Simulation summary

PtSbTe (space group Pmn2_1, No. 31) was studied in DFT (PBEsol), where its longitudinal acoustic velocity (polycrystalline average) equals 3.780 km s⁻¹, its S-wave velocity of the polycrystalline material equals 1.695 km s⁻¹ and its elastic-constant Debye temperature T_D equals 196.0 K.
Within HSE06 hybrid DFT, ZrMoNiSi3 (space group Amm2, No. 38) is found to have a bulk modulus of 162 GPa.
Zn4AuCu (space group P4/mmm) (on the lattice of Pd4AuCu) was studied in r2SCAN meta-GGA, where its average DOS within approximately ±0.2 eV of the Fermi level equals 0.219 states/eV per atom, its free-carrier plasma energy averaged over all directions equals 8.703 eV, its unscreened plasma energy in the basal plane equals 8.828 eV, its c-axis unscreened plasma energy equals 8.446 eV, its ρ_0λ averaged over transport directions equals 9.193 10⁻¹⁶ Ω m² and its in-plane ρλ product equals 8.820 10⁻¹⁶ Ω m².
FeNbO4 (space group Cmmm, No. 65) was studied in DFT-LDA (remark: not the ground state), where its magnetic moment per atom equals 0.78 μB/atom.
Within HSE06+D3(BJ), VS2 (space group R-3m, No. 166) (biaxially strained by +1.6% in the (0001) plane, cell otherwise fixed) is found to have a computed band-gap energy of 0.00 eV.
HfFe5 (space group F-43m, No. 216) (7.5 GPa) was studied in r2SCAN meta-GGA, where its average DOS within approximately ±0.2 eV of the Fermi level equals 0.371 states/eV per atom, its spin polarisation in the vicinity of the Fermi level equals -31.97 % and its maximum spin magnetic moment on a single atom equals 3.015 Bohr magnetons.
VWRhAg (space group Pmmm, No. 47) was studied in HSE12, where its volume equals 14.5 Å³/atom.
MgCd4Te5 (space group I-4m2) (-1% biaxial strain in the (001) plane) was studied in r2SCAN meta-GGA (remark: without LO-TO splitting), where its highest Γ-point phonon frequency equals 273 cm^-1.
Within PET-MAD-S 1.6 (machine-learned potential), In3PSb2 (space group P3m1, No. 156) is found to have a volume of 31.7 Å³/atom.
Within r2SCAN+D4, Sr2OI2 (space group Ibam) (-1% biaxial strain in the (100) plane) is found to have a computed lowest direct band-gap energy E_dir of 3.979 eV.
Within r2SCAN+D3(BJ)-ATM, MgBi4O8 (space group P-1, No. 2) is found to have a hole conductivity effective mass (directional harmonic mean) of 1.231 m_e.
CuInSiTe4 (space group I-4) was studied in AM05, where its volume equals 31.5 Å³/atom.
Within r2SCAN meta-GGA, Sr4CdHgAs4 (space group Cm, No. 8) is found to have a lowest optical-branch frequency at the BZ center (negative for an imaginary mode) of 46.28 cm^-1.
YSc2Pt6Pd3 (space group C2/m, No. 12) was studied in PET-OMat-S (machine-learned potential), where its volume equals 16.5 Å³/atom.
MnVCo6Ga4 (space group C2/m, No. 12) was studied in DFT-LDA, where its magnetic moment per atom equals 0.51 μB/atom.
BeC2 (space group P4_2/mnm, No. 136) was studied in rev-vdW-DF2, where its formation energy from the elements equals 0.72 eV atom⁻¹.
Within SevenNet-l3i5 (machine-learned potential), NaBi2TaO6 (space group R3, No. 146) (+1.5% (10-10) biaxial strain) is found to have a strain energy per atom of 1.605 meV/atom and an average in-plane stress (tensile positive) of 1.125 GPa.
Rh (space group R-3m) was studied in HSE06 hybrid DFT (remark: doubtful: it includes the strain energy of another functional's geometry), where its energy relative to the face-centred cubic (fcc) structure equals 65.78 meV/atom.
TaZn5 (space group P-62m) was studied in DFT (PBEsol), where its elastic stiffness c33 equals 216.7 GPa, its elastic stiffness c44 equals 84.81 GPa, its free-carrier plasma energy averaged over all directions equals 3.880 eV, its unscreened plasma energy in the basal plane equals 4.342 eV, its c-axis unscreened plasma energy equals 2.730 eV and its ρ_0λ averaged over transport directions equals 12.98 10⁻¹⁶ Ω m².
Ni5Ag (space group P4/mmm) (on the lattice of Ni5Cu) was studied in DFT (PBEsol), where its lowest optical-branch frequency at the BZ center (negative for an imaginary mode) equals 102.9 cm^-1.
Zr2Si (space group P63/mmc) was studied in rSCAN, where its average DOS within approximately ±0.2 eV of the Fermi level equals 0.330 states/eV per atom.
Within r2SCAN meta-GGA, TaAg2Cu3 (space group P4mm, No. 99) (8 GPa) is found to have an average DOS within approximately ±0.2 eV of the Fermi level of 0.477 states/eV per atom.
Within LAK, Be2Sn2P3As (space group C2, No. 5) (remark: doubtful: it includes the strain energy of another functional's geometry) is found to have a formation energy from the elements of -0.24 eV atom⁻¹.
BaNb2O6 (space group C2/m, No. 12) was studied in DFT (PBEsol), where its bulk modulus equals 88 GPa.
SrCaY4Ag4Au2 (space group Imm2, No. 44) was studied in HSE06 hybrid DFT, where its formation energy from the elements equals -0.49 eV atom⁻¹.
AlN (space group F-43m, No. 216) (shear strain of +1.2% between the [001] and [110] directions) was studied in DFT-LDA, where its strain energy per atom equals 0.871 meV/atom and its shearing stress equals 2.287 GPa.
Within DFT (PBEsol), HfCuGaAl (space group Pmmm, No. 47) is found to have a S-wave velocity of the polycrystalline material of 2.904 km s⁻¹ and an elastic-constant Debye temperature T_D of 385.1 K.
alpha-CuGaO2 was studied in r2SCAN meta-GGA (remark: without LO-TO splitting), where its highest Γ-point phonon frequency equals 727 cm^-1. When it is measured, the highest zone-centre phonon is 729 cm⁻¹ (rhombohedral delafossite, Raman spectroscopy).
Within RPA@r2SCAN, MgSeO4 (space group I-4, No. 82) is found to have a formation energy from the elements of -1.57 eV atom⁻¹. In experiments on MgSeO4 (phase not stated), the formation enthalpy is -968.51 kJ/mol (298 K).
YAgTe2 (space group P2/m, No. 10) was studied in rMS-RPBEl, where its volume equals 31.7 Å³/atom.
KTaO3 (space group Pm-3m) (+3.6% shear strain between [001] and [110]) was studied in DFT (PBEsol), where its strain energy per atom equals 5.106 meV/atom and its shearing stress equals 3.592 GPa.
Within PET-OMAD-S (machine-learned potential), W3Cu (space group Pm-3n, No. 223) is found to have a volume of 14.7 Å³/atom.